| Crystal | Space group | Case | Functional | Result | expt. |
|---|---|---|---|---|---|
| MgZnO2 | P3m1 | +1.2% uniaxial strain along [0001] | rev-vdW-DF2 | calculated smallest direct gap 1.594 eV | MgZnO2 (alloy, P63mc): band gap = 4.5 eV (film) |
| MoFe | Cmme | -1% uniaxial strain along [100] | EAM (force field) | volume 13.8 Å³ per atom | - |
| Hf4AlN3 | P63/mmc | -1% biaxial strain in the (0001) plane | PET-OMAD-S (machine-learned potential) | volume 13.3 Å³ per atom | - |
| orthorhombic Cu$_6$AlSn | Pmm2, No. 25 | +1.5% uniaxial strain parallel to [001] | revPBE+D3(BJ) | density of states within about 0.2 eV of the Fermi level 0.268 states/eV per atom | - |
| YAlO3 | Imma | at 9 GPa | PET-MAD-S 1.6 (machine-learned potential) | volume 9.7 Å³ per atom | YAlO3 (P63/mmc) at ambient pressure: volume = 12.34 Å³/atom (diffraction) |
| rhombohedral MgB$_2$TiO$_6$ | R$\bar{3}$, No. 148 | - | DFT-PBEsol | formation energy -2.78 eV per atom | - |
| CuBr | - | 2D sheet, in the CuI lattice | GFN1-xTB (tight binding) | mean electron effective mass 0.63 electron masses | - |
| monoclinic Ga$_3$AlO$_6$ | Cm, No. 8 | +1.6% uniaxial strain parallel to [010] | WC | mean electron effective mass 0.25 electron masses | - |
| monoclinic InGa$_2$AlP$_4$ | Cm, No. 8 | - | DFT-PBEsol | calculated band gap 1.22 eV | - |
| Fe2PtPd | P4/mmm | -3% biaxial strain in the (100) plane | optB86b-vdW | calculated band gap 0.00 eV | - |
| monoclinic GeSi$_3$C$_6$ | Cm, No. 8 | (001) in-plane biaxial strain of +2% | DFT-PBE | longest distance from Ge to its first shell of neighbours 2.435 Å; strain normal to the (001) plane -1.177 % | - |
| cubic Li$_3$In | Fm$\bar{3}$m, No. 225 | - | PET-MAD-S 1.6 (machine-learned potential) | formation energy -0.28 eV per atom | - |